MACE-MPA-0 (machine-learned potential) run on β-Sn3N4 (P63/m) finished: bulk modulus K = 128 GPa; vs experimental value: Sn3N4 (γ, spinel, Fd-3m): bulk modulus 149 GPa (equation of state)
MACE-MPA-0+D3(BJ) (machine-learned potential) run on ordered In0.75Ga0.25Te (P3m1) finished: bulk modulus K = 23 GPa
SevenNet-l3i5 (machine-learned potential) run on TiNbO4 (Pmn21) finished: bulk modulus K = 205 GPa
PBEsol run on SC16 AlAs finished: bulk modulus K = 72 GPa; vs experimental value: AlAs (zincblende, F-43m): bulk modulus 77 GPa
PET-OMat-S (machine-learned potential) run on HgZnSTe (R3m) finished: bulk modulus K = 42 GPa
SevenNet-l3i5+D3(BJ) (machine-learned potential) run on PbZrBr6 (P312) finished: bulk modulus K = 10 GPa
SevenNet-l3i5 (machine-learned potential) run on aluminum yttrium oxide AlYO3 (P3m1) finished: bulk modulus K = 84 GPa; vs experimental value: AlYO3 (Pnma): bulk modulus 192 GPa (isothermal equation of state from diffraction to 8.8 GPa)
SevenNet-l3i5 (machine-learned potential) run on Sr-Mg compound SrMg (Pm-3m) finished: bulk modulus K = 22 GPa
PET-OMat-S (machine-learned potential) run on CdAc4HgGe2 (R-3m) finished: bulk modulus K = 46 GPa
Stillinger-Weber (force field) run on Hg3Se2Te (P63mc) finished: bulk modulus K = 47 GPa
PET-MAD-S 1.6 (machine-learned potential) run on Zr-Cd compound ZrCd3 (Pm-3m) finished: bulk modulus K = 72 GPa
PET-OMat-S (machine-learned potential) run on GaAlP2 (R3m) finished: bulk modulus K = 78 GPa
PET-OMat-S+D3(BJ) (machine-learned potential) run on SnSSe (P3m1), same cell size and shape as GeSSe finished: bulk modulus K = 60 GPa
Stillinger-Weber (force field) run on Cd2SeTe (P-4m2) finished: bulk modulus K = 47 GPa
LDA run on Zn3SeTe2 (Imm2) finished: bulk modulus K = 56 GPa
MACE-MPA-0 (machine-learned potential) run on Cu3Au-type CdPt3 finished: bulk modulus K = 171 GPa
PBE run on Sn2PbSi5 (Cm) finished: bulk modulus K = 57 GPa
r2SCAN run on rubidium thorium fluoride Rb2ThF6 (P-62m), same cell size and shape as K2ThF6 finished: bulk modulus K = 76 GPa
GFN1-xTB (tight binding) run on α-Ge finished: bulk modulus K = 69 GPa; vs experimental value: bulk modulus 77.2 GPa (diamond, 298 K)
SevenNet-l3i5 (machine-learned potential) run on Ni2Cu2Al (I4/mmm) (remark: doubtful: it relaxed to a cell whose proportions differ from the given one's by over 8%) finished: bulk modulus K = 153 GPa
PBEsol run on B2 PdAl (Pm-3m) finished: bulk modulus K = 171 GPa
rev-vdW-DF2 run on 1T-HfSe2 (P-3m1) finished: bulk modulus K = 35 GPa
BLYP run on TiSiO4 (F-43m) finished: bulk modulus K = 106 GPa
PBEsol run on bct Sn (I4/mmm) finished: bulk modulus K = 56 GPa; vs experimental value: bulk modulus 56.65 GPa (body-centered tetragonal, high-pressure phase, extrapolated to zero pressure, diamond anvil XRD)
PBEsol run on rock-salt TaC (Fm-3m) finished: bulk modulus K = 346 GPa; vs experimental value: bulk modulus 330 GPa
SevenNet-l3i5 (machine-learned potential) run on ordered ZnS0.75Se0.25 (P3m1) finished: bulk modulus K = 65 GPa
MACE-MPA-0 (machine-learned potential) run on ZnPbPAs (P3m1) finished: bulk modulus K = 29 GPa
Buckingham (force field) run on anatase TiO2 finished: bulk modulus K = 176 GPa; vs experimental value: bulk modulus 190 GPa (anatase, 298 K, isothermal)
PET-MAD-S 1.6 (machine-learned potential) run on tantalum iodide Ta2I (C2/m) finished: bulk modulus K = 112 GPa
PET-OMat-S (machine-learned potential) run on Sc-Ta-In compound ScTaIn2 (Cmmm) finished: bulk modulus K = 97 GPa
PBE+D3 run on gamma-CuI (F-43m) finished: bulk modulus K = 46 GPa; vs experimental value: bulk modulus 36.6 GPa (powder, high-pressure neutron diffraction)
EAM (force field) run on Mo-Co-Ni compound MoCoNi2 (F-43m) finished: bulk modulus K = 154 GPa